Simulation summary

At the HSE06 level, SrAu2GeO4 in I222 shows a maximum first-shell bond length around gold of 2.055 Å. According to OFR2, AuRh7 in Fm-3m (uniaxial strain ∥ [110]: +2.4%) has a computed band gap of 0.00 eV. According to HSE06, Ta3Mn2Pd in P4/mmm (remark: doubtful: it includes the strain energy of another functional's geometry) has an enthalpy of formation of 0.22 eV/atom. At the HSE06+D3 level, C2H5NO2 in P1 (at 4 GPa) shows a computed band gap of 6.77 eV. According to r2SCAN, Cu8Ge in I4/mmm (-1% biaxial strain in the (001) plane) has a lattice parameter along the a axis of 7.539 Å, a lattice parameter c of 3.732 Å, a ρ of 9.097 g/cm3, an average nearest-neighbor distance of 2.496 Å, a d_min(Ge–first shell) of 2.529 Å and a maximum first-shell bond length around germanium of 2.587 Å. According to TM, SrRu2Sn2 in I4/mmm has a mean atomic volume of 22.5 Å3/atom. At the GW (G₀W₀@HSE06) level, KGaTe2 in I-42d shows a computed band gap of 2.73 eV. According to r2SCAN, Sr2HfS4 in Pbam has a lattice parameter along the a axis of 7.340 Å, a b of 11.94 Å, a lattice parameter c of 3.987 Å, a ρ of 4.581 g/cm3 and an average nearest-neighbor distance of 2.656 Å. According to HSE06, MgPbP2 in I-42d (uniaxial strain ∥ [001]: +2.4%) has a CBM effective mass of 0.11 m_0. According to LDA, Mn2AlGa in P4/mmm (remark: doubtful: it relaxed to a cell whose proportions differ from the given one's by over 8%) has a density of electronic states g(E) within roughly 0.2 eV on either side of the Fermi level of 0.591 states/eV per atom, an average Fermi velocity of 3.735 10⁵ m/s, a spin polarization near the Fermi level of -35.39 % and a maximum site-projected spin moment of 2.098 μ_B. According to PET-OMat-S (machine-learned potential), NiAgAu2In2 in P3m1 has a mean atomic volume of 18.3 Å3/atom. At the r2SCAN level, bcc Sn in Im-3m (under 3 GPa pressure) shows a mean atomic volume of 25.5 Å3/atom. As measured, Sn (I41/amd) at ambient pressure has a volume of 27.06 Å³/atom (298 K, diffraction).